vdW-DF3-opt2 gives CsCl-type CsI a single-crystal elastic constant C33 of 26.5 GPa, a single-crystal elastic constant C44 of 9.0 GPa and a single-crystal elastic constant C66 of 9.0 GPa. As measured, CsI (Pm-3m) has a C44 of 6.29 GPa (CsCl type, single crystal, 298 K).

r2SCAN0 gives YNi2B2C (I4/mmm) a single-crystal elastic constant C33 of 260 GPa, a single-crystal elastic constant C44 of 73.5 GPa and a single-crystal elastic constant C66 of 143 GPa. In the lab, YNi2B2C (I4/mmm) shows a C33 of 261 GPa (300 K, ultrasound), a C44 of 64.3 GPa (77 K, ultrasonic phase method) and a C66 of 142 GPa (300 K, ultrasound).

DFT (LDA) predicts that skutterudite LaRu4P12 has a single-crystal elastic constant C33 of 328 GPa, a single-crystal elastic constant C44 of 110 GPa and a single-crystal elastic constant C66 of 110 GPa.

DFT-HSE06 predicts that rock-salt PbTe (Fm-3m) has a single-crystal elastic constant C33 of 116 GPa, a single-crystal elastic constant C44 of 15.8 GPa and a single-crystal elastic constant C66 of 15.8 GPa. Measurements on it find a C44 of 13.22 GPa (rock salt, 300 K).

optB86b-vdW predicts that lillianite Pb3Bi2S6 has a single-crystal elastic constant C33 of 92.9 GPa, a single-crystal elastic constant C44 of 5.0 GPa and a single-crystal elastic constant C66 of 39.5 GPa.

BLYP predicts that Hf2SnC MAX phase has a single-crystal elastic constant C33 of 225 GPa, a single-crystal elastic constant C44 of 75.8 GPa and a single-crystal elastic constant C66 of 75.6 GPa.

DFT (LDA) predicts that A15 Mo3Si (Pm-3n) has a single-crystal elastic constant C33 of 520 GPa, a single-crystal elastic constant C44 of 120 GPa and a single-crystal elastic constant C66 of 120 GPa. In the lab, it shows a C44 of 130 GPa (single crystal, nanoindentation).

vdW-DF2 predicts that TlCl (Pm-3m) has a single-crystal elastic constant C33 of 41.5 GPa, a single-crystal elastic constant C44 of 5.8 GPa and a single-crystal elastic constant C66 of 5.8 GPa. When it is measured, the C44 is 7.6 GPa (single crystal).

DFT-PBE predicts that hcp Cd has a single-crystal elastic constant C33 of 40.4 GPa, a single-crystal elastic constant C44 of 11.2 GPa and a single-crystal elastic constant C66 of 18.2 GPa. In the lab, Cd (P63/mmc) shows a C33 of 51.3 GPa (hcp, single crystal), a C44 of 20 GPa (hcp, single crystal, 298 K) and a C66 of 38 GPa (single crystal).

BLYP gives γ-CuI (F-43m) a single-crystal elastic constant C33 of 41.4 GPa, a single-crystal elastic constant C44 of 19.9 GPa and a single-crystal elastic constant C66 of 19.9 GPa. Experimentally, CuI (F-43m) has a C44 of 18.2 GPa (sphalerite).

DFT (LDA) gives ZrB12 (Fm-3m) a single-crystal elastic constant C33 of 460 GPa, a single-crystal elastic constant C44 of 267 GPa and a single-crystal elastic constant C66 of 267 GPa. In experiments on it, the C44 is 265 GPa (low-temperature measurement).

DFT-PBE gives NASICON-type RbTi2(PO4)3 a single-crystal elastic constant C33 of 214 GPa, a single-crystal elastic constant C44 of 76.1 GPa and a single-crystal elastic constant C66 of 48.9 GPa.

MS2 gives rocksalt NbN a single-crystal elastic constant C33 of 730 GPa, a single-crystal elastic constant C44 of 76.1 GPa and a single-crystal elastic constant C66 of 76.1 GPa. Experimentally, it has a C44 of 117 GPa (295 K, neutron scattering).

DFT-PBE gives alpha-Sc a single-crystal elastic constant C33 of 102 GPa, a single-crystal elastic constant C44 of 29.8 GPa and a single-crystal elastic constant C66 of 31.5 GPa. When Sc (P63/mmc) is measured, the C33 is 106.9 GPa (hcp, single crystal, 298 K), the C44 is 27.7 GPa (α, hcp, 300 K) and the C66 is 29.8 GPa (hcp, 300 K).

MS2 predicts that Mo2BC (Cmcm) has a single-crystal elastic constant C33 of 593 GPa, a single-crystal elastic constant C44 of 179 GPa and a single-crystal elastic constant C66 of 185 GPa.

BEEF-vdW predicts that rock-salt YS (Fm-3m) has a single-crystal elastic constant C33 of 227 GPa, a single-crystal elastic constant C44 of 21.5 GPa and a single-crystal elastic constant C66 of 21.5 GPa. In experiments on it, the C44 is 30 GPa.

DFT (LDA) predicts that TbVO4 (I41/amd) has a single-crystal elastic constant C33 of 350 GPa, a single-crystal elastic constant C44 of 46.8 GPa and a single-crystal elastic constant C66 of 15.6 GPa. When it is measured, the C66 is 13.1 GPa.

DFT-PBEsol predicts that Co2SiO4 (Pnma) has a single-crystal elastic constant C33 of 292 GPa, a single-crystal elastic constant C44 of 66.5 GPa and a single-crystal elastic constant C66 of 42.9 GPa.

r2SCANh gives Fe2SiO4 (Pnma) a single-crystal elastic constant C33 of 277 GPa, a single-crystal elastic constant C44 of 47.7 GPa and a single-crystal elastic constant C66 of 25.3 GPa.

DFT-PBEsol gives TmZn (Pm-3m) a single-crystal elastic constant C33 of 103 GPa, a single-crystal elastic constant C44 of 51.1 GPa and a single-crystal elastic constant C66 of 51.1 GPa. In experiments on it, the C44 is 52.2 GPa (300 K).

DFT (LDA) gives C14 Laves phase TiCr2 a single-crystal elastic constant C33 of 324 GPa, a single-crystal elastic constant C44 of 56.3 GPa and a single-crystal elastic constant C66 of 92.5 GPa.

RPBE gives Ni31Si12 (P321) a single-crystal elastic constant C33 of 274 GPa, a single-crystal elastic constant C44 of 57.8 GPa and a single-crystal elastic constant C66 of 65.1 GPa.

r2SCAN0 predicts that villiaumite (NaF) has a single-crystal elastic constant C33 of 124 GPa, a single-crystal elastic constant C44 of 30.1 GPa and a single-crystal elastic constant C66 of 30.1 GPa. In the lab, it shows a C44 of 28.1 GPa (cubic, single crystal, 298 K).

BLYP predicts that ScF3 (Pm-3m) has a single-crystal elastic constant C33 of 225 GPa, a single-crystal elastic constant C44 of 19.1 GPa and a single-crystal elastic constant C66 of 19.1 GPa.

B3LYP gives C54-TiSi2 a single-crystal elastic constant C33 of 373 GPa, a single-crystal elastic constant C44 of 75.6 GPa and a single-crystal elastic constant C66 of 104 GPa.

r2SCANh predicts that CoSb3 skutterudite has a single-crystal elastic constant C33 of 209 GPa, a single-crystal elastic constant C44 of 61.2 GPa and a single-crystal elastic constant C66 of 61.2 GPa.

BEEF-vdW gives Al2SiO4(OH)2 (Pnma) a single-crystal elastic constant C33 of 264 GPa, a single-crystal elastic constant C44 of 100 GPa and a single-crystal elastic constant C66 of 90.8 GPa.

SCAN predicts that Sr(NO3)2 (Pa-3) has a single-crystal elastic constant C33 of 51.1 GPa, a single-crystal elastic constant C44 of 20.4 GPa and a single-crystal elastic constant C66 of 20.4 GPa. In experiments on Sr(NO3)2 (Pa-3), the C44 is 14.6 GPa (single crystal, 293 K, ultrasonic).

r2SCANh predicts that CdSiP2 (I-42d) has a single-crystal elastic constant C33 of 113 GPa, a single-crystal elastic constant C44 of 59.3 GPa and a single-crystal elastic constant C66 of 55.3 GPa.

revTPSS predicts that rocksalt KBr (Fm-3m) has a single-crystal elastic constant C33 of 30.5 GPa, a single-crystal elastic constant C44 of 5.1 GPa and a single-crystal elastic constant C66 of 5.1 GPa. When KBr (Fm-3m) is measured, the C44 is 5.1 GPa (rock-salt, single crystal, 293 K).

DFT-HSE06 predicts that HgIn2Te4 (I-42m) has a single-crystal elastic constant C33 of 34.8 GPa, a single-crystal elastic constant C44 of 17.4 GPa and a single-crystal elastic constant C66 of 24.7 GPa. As measured, it has a C33 of 44.7 GPa (defect stannite, single crystal, ultrasonic pulse superposition), a C44 of 21.4 GPa (defect stannite, single crystal, 77 K, ultrasonic) and a C66 of 24.1 GPa (defect stannite, single crystal, 77 K, ultrasonic).

DFT-r2SCAN predicts that galaxite (MnAl2O4) has a single-crystal elastic constant C33 of 277 GPa, a single-crystal elastic constant C44 of 106 GPa and a single-crystal elastic constant C66 of 106 GPa. Experimentally, it has a C44 of 124.9 GPa (single crystal, Brillouin scattering).